DFT results

| Formula | Symmetry | System | Method | Remark | Result | experiment |
|---|---|---|---|---|---|---|
| MoAu$_{3}$ | I4/mmm, no. 139 | - | r²SCAN | doubtful | net magnetization 0.63 μB per atom | - |
| Al$_{4}$CO$_{4}$ | Cmc2$_{1}$, no. 36 | - | TPSS | - | average volume per atom 12.6 Å³/atom | volume = 12.46 Å³/atom (diffraction) |
| wurtzite HgS | P6$_{3}$mc, no. 186 | - | HSE06+D3(BJ) | - | formation energy -0.29 eV per atom | HgS (α (cinnabar), P3121): formation enthalpy = -58.2 kJ/mol (298 K) |
| SbTe$_{2}$ | C2/m, no. 12 | - | r²SCAN | - | volumetric mass density 6.266 g cm⁻³; mean nearest-neighbour distance 2.894 Å; length of lattice vector a 15.56 Å; unit-cell edge length b 4.258 Å; c 6.320 Å; β (conventional cell) 107.4 ° | - |
| Zn7S3Se4 | Imm2 | -0.5% biaxial strain in the (001) plane | r²SCAN | - | hole effective mass (harmonic mean over directions) 0.367 m_0; strain energy 0.326 meV atom⁻¹; mean in-plane stress σ$_{∥}$ (positive = tensile) -0.441 GPa | - |
| In2SbAl2P5 | I-4m2 | on the lattice of In2GaAl2P5 | optB86b-vdW | - | theoretical VBM–CBM gap 0.00 eV | - |
| AgRu$_{2}$Al$_{3}$In | Amm2, no. 38 | (001) in-plane biaxial strain of +2.4% | r²SCAN | - | length of lattice vector a 4.747 Å; unit-cell edge length b 4.741 Å; c 19.66 Å; volumetric mass density 7.591 g cm⁻³; mean nearest-neighbour distance 2.641 Å; minimum first-shell distance around Ag 2.703 Å | - |
| Sn3ZrSSe7 | Cm | - | r2SCAN+rVV10 | - | volumetric mass density 5.502 g cm⁻³; mean nearest-neighbour distance 2.662 Å; length of lattice vector a 25.48 Å; unit-cell edge length b 3.794 Å; c 6.637 Å; β (conventional cell) 103.8 ° | - |
| V2FeCo3 | C2 | +1.5% biaxial strain in the (001) plane | PBEsol | doubtful | strain energy 6.422 meV atom⁻¹ | - |
| C5FeO5 | C2/c | - | DD-PBE0 | - | theoretical VBM–CBM gap 6.89 eV | - |
| ordered In$_{0.75}$Al$_{0.25}$P$_{0.5}$Sb$_{0.5}$ | P3m1, no. 156 | - | LDA | - | spectral reflectance at 589 nm 42.03 %; 589 nm refractive index 4.400; Im(ñ) at 589 nm 1.097; 193 nm refractive index 0.858; Im(ñ) at 193 nm 2.270 | - |
| La$_{4}$Zn$_{2}$Al | R$\bar{3}$m, no. 166 | - | PET-MAD-S 1.6 (machine-learned potential) | - | average volume per atom 27.9 Å³/atom | - |
| B2 LiBr | - | - | LDA | - | relative energy vs. the wurtzite polymorph 244.8 meV atom⁻¹ | - |
| MgCd2Zn3S6 | P3m1 | +2% biaxial strain in the (11-20) plane, other dimensions held | SCAN0 | - | theoretical VBM–CBM gap 3.29 eV | - |
| BaHTeI | P6$_{3}$mc, no. 186 | - | SevenNet-0 (machine-learned potential) | - | B$_{0}$ 11 GPa | - |
| La$_{2}$Mo$_{2}$C$_{3}$ | C2/m, no. 12 | - | SCAN | - | average DOS within approximately ±0.2 eV of the Fermi level 0.376 states/eV per atom | - |
| ScHfN | P$\bar{6}$m2, no. 187 | - | PET-MAD-S 1.6 (machine-learned potential) | - | average volume per atom 15.3 Å³/atom | - |
| ordered SrHf$_{0.5}$Zr$_{0.5}$P$_{2}$ | P$\bar{1}$, no. 2 | - | r²SCAN | - | energy relative to the P2/m ordering with 46% unlike pairs 183.6 meV atom⁻¹ | - |
| SrCu$_{2}$GeS$_{4}$ | P3$_{2}$21, no. 154 | - | HSE06 | - | theoretical VBM–CBM gap 2.42 eV | SrCu2GeS4 (trigonal): band gap = 2.8 eV |
| ordered Mg$_{0.5}$Zn$_{1.5}$PbTe$_{3}$ | P3m1, no. 156 | - | PBEsol+D3(BJ) | - | hole effective mass (harmonic mean over directions) 0.459 m_0 | - |
| SnO | Pca21 | +1.5% uniaxial strain along [100] | SCAN+rVV10 | - | hole effective mass (harmonic mean over directions) 0.834 m_0; median optical transition energy 4.476 eV; strain energy 0.463 meV atom⁻¹; longitudinal stress in uniaxial tension (+) or compression (−) 0.671 GPa | - |
| TiNiGe half-Heusler | - | - | SCAN | - | effective mass of electrons 0.85 m_0 | - |
| Rb$_{2}$TeO$_{4}$ | I4/mmm, no. 139 | - | r²SCAN | - | lowest optical-branch frequency at the BZ center (negative for an imaginary mode) 99.19 cm-1 | - |
| ordered Hf$_{0.4}$Zr$_{0.6}$N | I4/mmm, no. 139 | - | r²SCAN | - | average volume per atom 11.8 Å³/atom | - |